Calculated properties

Formula; Symmetry; System; Method; Remark; Result; measured
rock-salt zirconium nitride; -; +3% biaxial strain in the (001) plane, other dimensions held; MACE-MPA-0 (machine-learned potential); without LO-TO splitting; highest-frequency Γ mode without LO–TO splitting 391 cm^-1; -
Ru2CoNi; Pmmm; -; PBE; -; enthalpy of formation 0.17 eV/atom; -
InN2Sc; P3m1; on the lattice of InAlN2; GW (G₀W₀@PBE); -; calculated bandgap 2.79 eV; -
AlGaSe2Te; R3m; -; LDA; -; Fermi-level density of states 0.262 states/eV per atom; -
MoTaTe4; Pm; -; rev-vdW-DF2; -; enthalpy of formation -0.28 eV/atom; -
N6Nb5; P63/mcm; -; PBEsol; -; enthalpy of formation -1.33 eV/atom; -
Mg2OS; P4/mmm; -; PBE; -; calculated bandgap 3.05 eV; -
Bi2BrDyO4; P4/mmm; -; PBE; -; enthalpy of formation -1.95 eV/atom; -
copper tungsten sulfide; -; nanosheet, +4% uniaxial strain in its plane, at right angles to a shortest lattice vector; HSE06; -; ionization potential (IP) 6.50 eV; -
BiBr6V; -; nanosheet, +2% uniaxial strain along a shortest lattice vector; HSE06; -; electron affinity (EA) 5.12 eV; -
hcp osmium; -; at 5 GPa; PBEsol; -; "density of states N(E) averaged over approximately EF ± 0.2 eV 0.572 states/eV per atom; Fermi-surface average of vF 8.173 10⁵ m/s"; -
ScI2; Fm-3m; -; rev-vdW-DF2; -; "density of states N(E) averaged over approximately EF ± 0.2 eV 1.948 states/eV per atom; Fermi-surface average of vF 1.350 10⁵ m/s"; -
HSi3; P-3m1; -; rev-vdW-DF2; -; V/N 18.1 Å^3/atom; -
CFeO2Pb; P4/mmm; -; SevenNet-0 (machine-learned potential); -; bulk elastic modulus 92 GPa; -
C5Hf2Nb2V; R3m; at 3 GPa; PBEsol; -; relative change in volume ΔV/V0 -1.003 %; -
sodium niobate; Pm-3m; -; LDA; -; V/N 11.8 Å^3/atom; volume 12.24 Å³/atom (diffraction)
titanium dioxide; P42/nmc; -; PET-OMAD-S+D3(BJ) (machine-learned potential); doubtful: the cell is unstable against strain in DFT; "elastic modulus C11 333.7 GPa; elastic modulus C12 322.7 GPa; elastic modulus C13 76.16 GPa; elastic modulus C33 234.9 GPa; elastic modulus C44 -143.8 GPa"; -
SiSn; Cm; -; SevenNet-0 (machine-learned potential); -; V/N 27.3 Å^3/atom; -
NbSb2Ta; Imm2; -0.8% biaxial strain in the (100) plane; PBEsol; -; "E(ε) − E(0) 1.246 meV/atom; mean in-plane stress σ∥ (positive = tensile) -1.041 GPa"; -
Zr3HfO8; Amm2; -; SCAN; doubtful; hole effective mass mh* harmonically averaged over directions 1.554 m_e; -
Hf2N3V; P21/m; spins alternating (010) planes; PBEsol; -; "density of states N(E) averaged over approximately EF ± 0.4 eV 0.447 states/eV per atom; highest spin magnetic moment among all atomic sites 0.600 μB; relative energy vs. FM start -28.77 meV per V atom"; -
tin monoselenide; -; nanosheet; HSE06; -; calculated min. direct gap 1.618 eV; -
Eu2O3Zn; C2/c; -; PBE+U; -; V/N 15.7 Å^3/atom; -
Ge2S5SbSc; P3m1; -; LDA; -; electron band mass 0.75 m_e; -
C2SiZr; P3m1; -; PBE; doubtful; electron band mass 0.24 m_e; -
SnSi4C2Ge3; Cm; -2% uniaxial strain along [001]; PET-OMat-S (machine-learned potential); -; "E(ε) − E(0) 4.241 meV/atom; uniaxial tensile stress (negative in compression) -3.917 GPa"; -
CaO2Sr; R-3m; -; MACE-MPA-0 (machine-learned potential); -; V/N 15.8 Å^3/atom; -
O6Pb2SnTi; Pmm2; -; MACE-MPA-0 (machine-learned potential); -; softest optical mode frequency at q = 0 (negative if unstable) -41.35 cm^-1; -
Al5In3N8; P3m1; -; r2SCAN; -; electron band mass 0.25 m_e; -
Al2As3Ga4P3; P3m1; -1% uniaxial strain along [11-20]; PET-OMat-S+D3(BJ) (machine-learned potential); -; "E(ε) − E(0) 0.821 meV/atom; uniaxial tensile stress (negative in compression) -1.205 GPa"; -
AlGa2N3; Cmc21; +3.6% uniaxial strain along [010], other dimensions held; WC; -; "E(ε) − E(0) 14.94 meV/atom; uniaxial tensile stress (negative in compression) 11.59 GPa"; -
Lu2MnAlO6; P4/mmm; -; LDA; -; enthalpy of formation -3.15 eV/atom; -